First-principles data

r2SCAN+D3(BJ) gives AuTeH (P-1) a volume of 24.0 Å³/atom.
HISS gives ordered Ga2Te1.5Se1.5 (P1) (under 4 GPa pressure) a volume of 25.8 Å³/atom.
DD-PBE0 gives InGa2Al3P6 (Pmm2) (in the InGa2Al3As6 lattice) a theoretical band gap of 1.81 eV.
r2SCAN+D3(BJ)-ATM gives BaMg2Sb2O8 (R-3) a volume of 14.0 Å³/atom.
PBEsol predicts that ZrW2AlC2 (P63/mmc) (on the lattice of ZrTa2AlC2) has a resistivity from phonons at 300 K (in the basal plane) of 76.41 μΩ cm, a resistivity from phonons at 300 K (along c) of 144.9 μΩ cm, an electron-phonon coupling constant λ of 0.843 and an electrons' mean free path at 300 K of 1.926 nm.
Measurements on LaN (Fm-3m) find a volume of 18.30 Å³/atom (diffraction). PET-MAD-S 1.6 (machine-learned potential) predicts that lanthanum nitride (P63/mmc) has a volume of 18.3 Å³/atom.
r²SCAN gives RhNiZn2 (P4/mmm) a resistivity times mean free path, ρλ (in the basal plane) of 12.46 10⁻¹⁶ Ω m² and a resistivity times mean free path, ρλ (along c) of 14.50 10⁻¹⁶ Ω m².
HSE06 gives Sr2Y2O5 (C2/m) (in the Sr2Sc2O5 lattice) a theoretical band gap of 4.52 eV.
PBEsol predicts that Sr3Ca3GeO8 (C2/m) (under biaxial strain of -3% in the (001) plane) has a static dielectric constant of 21.0.
HSE06 predicts that Y3Fe2Mg (P4/mmm) (remark: doubtful: it relaxed to a cell whose proportions differ from the given one's by over 8%) has a transverse speed of sound in a polycrystal of 2.677 km/s and an elastic Debye temperature of 304.0 K.
SOGGA predicts that BaMn2Bi2 (I4/mmm) (under 0.5 GPa pressure) has a volume of 26.5 Å³/atom.
PBEsol gives Al4AuCu (I422) a volume of 15.9 Å³/atom.
r²SCAN predicts that GaAl4N2As3 (R3m) (under biaxial strain of +1.5% in the (0001) plane) (remark: without LO-TO splitting) has a highest zone-center phonon frequency of 720 cm-1.
vdW-DF-cx predicts that Zr6AgIn (Pm-3) has a formation energy of -0.17 eV/atom.
r²SCAN predicts that LuScO2S (P4mm) (in the LaScO2S lattice) has a lowest optical phonon at the zone centre (negative if imaginary) of 50.40 cm⁻¹, a mean electronic relative permittivity of 4.619, a long-wavelength refractive index (mean over directions) of 2.149 and a birefringence (extraordinary less ordinary index) of -0.004.
AM05 gives TaAu4 (I4/m) a density of states within about 0.2 eV of the Fermi level of 0.724 states/eV per atom.
PBEsol gives ZnIn2SnN4 (I-4) (remark: without LO-TO splitting) a highest zone-center phonon frequency of 606 cm-1.
HISS predicts that Mg2ZrN2 (P-3m1) has a volume of 13.6 Å³/atom.
PBEsol gives PdPt5Ag2 (Immm) (remark: without LO-TO splitting) a highest zone-center phonon frequency of 222 cm-1.
r²SCAN gives Fe5S4 (I4/m) (remark: without LO-TO splitting) a highest zone-center phonon frequency of 320 cm-1.
r2SCAN+rVV10 gives Sn3Zn3Te5Se (Cm) a density of 5.564 g/cm³, a mean distance to the nearest neighbour of 2.642 Å, a lattice constant a of 7.250 Å, a lattice constant b of 12.56 Å, a lattice constant c of 8.663 Å and a β of the conventional cell of 106.1 °.
GAM gives BaRaSe2 (Pmmm) (m/n superlattice, m = 3, n = 3) a volume of 40.4 Å³/atom.
r²SCAN predicts that Zr2VAl3 (R-3m) (uniaxial strain ε = +1.2% along [0001]) has a lattice constant a of 5.296 Å, a lattice constant c of 13.22 Å, a density of 4.877 g/cm³, a mean distance to the nearest neighbour of 2.805 Å, a shortest distance from V to its first shell of neighbours of 2.681 Å and a longest distance from V to its first shell of neighbours of 2.681 Å.
rVV10 gives PoS2 (P-1) a volume of 27.2 Å³/atom.
HSE06 gives Ta3Cu2 (I4/mmm) (in the V3Cu2 lattice) a theoretical band gap of 0.00 eV.
r²SCAN predicts that HfSi2GeO8 (Immm) has a density of 6.422 g/cm³, a mean distance to the nearest neighbour of 1.824 Å, a lattice constant a of 5.758 Å, a lattice constant b of 6.151 Å, a lattice constant c of 6.356 Å and a mean distance from the Si site to its 6 nearest neighbours of 1.819 Å.
rVV10 gives ZrSn2S4Se2 (Cm) (under biaxial strain of -0.75% in the (010) plane) a volume of 24.6 Å³/atom.
r²SCAN predicts that Li3BrICl (Cc) has a static dielectric constant of 4.9.
SevenNet-l3i5 (machine-learned potential) predicts that SrMn2Sb2 (P-3m1) (under biaxial strain of -1% in the (0001) plane) (remark: not the ground state) has a volume of 28.2 Å³/atom.
PBEsol predicts that AgCu2Sn2 (P-6m2) has a density of states within about 0.2 eV of the Fermi level of 0.369 states/eV per atom, a Drude plasma energy (mean over directions) of 6.625 eV, a Drude plasma energy (in the basal plane) of 6.862 eV, a Drude plasma energy (along c) of 6.122 eV, a resistivity times mean free path, ρλ (mean over directions) of 10.87 10⁻¹⁶ Ω m² and a resistivity times mean free path, ρλ (in the basal plane) of 10.56 10⁻¹⁶ Ω m².
PBEsol predicts that La3O4Br (P4/mmm) (remark: without LO-TO splitting) has a highest zone-center phonon frequency of 517 cm-1.
HSE06 gives YScAg4 (C2/m) (under biaxial strain of +0.5% in the (010) plane) a volume of 20.3 Å³/atom.